[GGA-PBEsol] InWN3 (Pmc21), +2% biaxial strain in the (001) plane: computed band gap = 1.02 eV
[GGA-PBEsol] sodium tetrafluoroaurate (P4/mmm): volume per atom = 19.2 Å³ per atom; vs measured: NaAuF4 (I4/mcm): volume = 13.90 Å³/atom (diffraction)
[HSE06+D3] Ga3AlTeSe3 (P3m1), under an applied pressure of 2 GPa: length of lattice vector a = 3.792 Å, cell parameter along the c axis = 31.78 Å, ρ = 5.041 g/cm³, average nearest-neighbor distance = 2.467 Å, shortest center-to-vertex distance in the Al coordination polyhedron = 2.448 Å, distance from aluminum to the furthest atom in its first coordination sphere = 2.585 Å
[GGA-PBEsol] americium oxybromide, nanosheet, biaxial in-plane strain ε = +1.5% (remark: doubtful): density of states N(E) averaged over approximately E_F ± 0.2 eV = 1.667 states/eV per atom, spin polarization near E_F = 100 %
[HSE] Co7Ir (P4/mmm) (remark: doubtful: the cell isn't fully relaxed): heat of formation = -0.24 eV atom⁻¹
[r²SCAN+D3(BJ)] C3H6Se (P21/c): average distance from the Se site to the atoms in its nearest-neighbour shell = 1.957 Å
[MS2] Sc6C (P-31m): volume per atom = 22.1 Å³ per atom
[GGA-PBEsol] Re (P63/mmc): ρ = 21.25 g/cm³, average nearest-neighbor distance = 2.728 Å, length of lattice vector a = 2.752 Å, cell parameter along the c axis = 8.871 Å, average of the 12 shortest interatomic distances from the Re site = 2.740 Å; vs measured: Re (hexagonal, P63/mmc): density = 21.024 g/cm³ (single crystal, 298 K)
[TM] Mn2FeRh2CoAl2 (P-4m2): density of states N(E) averaged over approximately E_F ± 0.2 eV = 0.638 states/eV per atom, spin polarization near E_F = 92.78 %, maximum site-projected spin moment = 2.968 μB
[CHGNet 0.3.0 (machine-learned potential)] Y3VO6 (R3) (remark: without LO-TO splitting): highest phonon wavenumber at q = 0 (without LO–TO splitting) = 569 cm^-1
[LDA] ScGe2InTe5 (P3m1) (remark: doubtful: it includes the strain energy of another functional's geometry): heat of formation = -0.41 eV atom⁻¹
[EAM (force field)] TaFeNi2 (P4/mmm): lowest zone-center optical phonon frequency (negative if imaginary) = 150.8 cm^-1
[r²SCAN] 4H-germanium carbide, under uniaxial strain of -4.5% in the [0001] direction, other dimensions fixed: average nearest-neighbor distance = 1.923 Å, shortest center-to-vertex distance in the C coordination polyhedron = 1.917 Å, distance from carbon to the furthest atom in its first coordination sphere = 1.958 Å
[MGGAC] Ge2Bi2S5 (Cm): computed band gap = 1.08 eV
[GGA-PBEsol] Ca2MnO3 (Immm): heat of formation = -2.45 eV atom⁻¹
[GGA-PBEsol] BaIr (R-3m): heat of formation = -0.13 eV atom⁻¹
[r²SCAN] HfPd2NiGe2 (P-4m2): heat of formation = -0.33 eV atom⁻¹
[GGA-PBEsol] Sc2PtCoGa4 (Amm2): density of states N(E) averaged over approximately E_F ± 0.2 eV = 0.607 states/eV per atom
[LDA] rock salt vanadium nitride, under an applied pressure of 12 GPa: volume per atom = 8.0 Å³ per atom; vs measured: VN (Fm-3m) at ambient pressure: volume = 8.82 Å³/atom (293 K, diffraction)
[r²SCAN] B-tantala (C2/c), +1% equibiaxial strain in (100): volume per atom = 12.2 Å³ per atom; vs measured: unstrained Ta2O5 (Pmmm): volume = 12.73 Å³/atom (diffraction)
[r²SCAN] Sc4Pt3Zn (P4/mmm), +1.6% equibiaxial strain in (001): ε_⊥ (normal to the (001) plane) = -1.648 %
[r²SCAN] BiCN2F (Cmcm): heat of formation = -0.59 eV atom⁻¹
[rVV10] rhombohedral bismuth telluride, +0.8% uniaxial deformation along [0001]: volume per atom = 36.2 Å³ per atom; vs measured: unstrained Bi2Te3 (R-3m): volume = 33.87 Å³/atom (diffraction)
[PET-OMat-S (machine-learned potential)] Sc4SiPS2 (F222): volume per atom = 18.7 Å³ per atom
[GGA-PBEsol] LuGaB2O6 (R-3): static dielectric constant κ = 12.2
[EAM (force field)] Pt5Ni7 (Cm): B_0 = 202 GPa
[PBEsol+DMFT] Ru5Ni2Ge4 (P3m1): largest persistent d-electron local moment in the paramagnet = 0.440 μB, largest instantaneous d-shell magnetic moment = 1.631 μB, mass enhancement m*/m = 1.365
[LDA] C5H12O4 (I-4) (remark: doubtful: it includes the strain energy of another functional's geometry): heat of formation = -0.64 eV atom⁻¹; vs measured: formation enthalpy = -920.5 kJ/mol (combustion calorimetry)
[SevenNet-l3i5 (machine-learned potential)] Nb3TiN3 (Immm): lowest zone-center optical phonon frequency (negative if imaginary) = 100.4 cm^-1
[SOGGA] Cs2LiCrH6 (P-3m1), spins alternating (0001) planes: total magnetic moment per atom = 0.00 μB per atom
[HSE] Fe2Co3Pd4 (C2/m): total magnetic moment per atom = 1.54 μB per atom
[GFN1-xTB (tight binding)] AlB5N3P3 (Amm2): density of states N(E) averaged over approximately E_F ± 0.4 eV = 0.254 states/eV per atom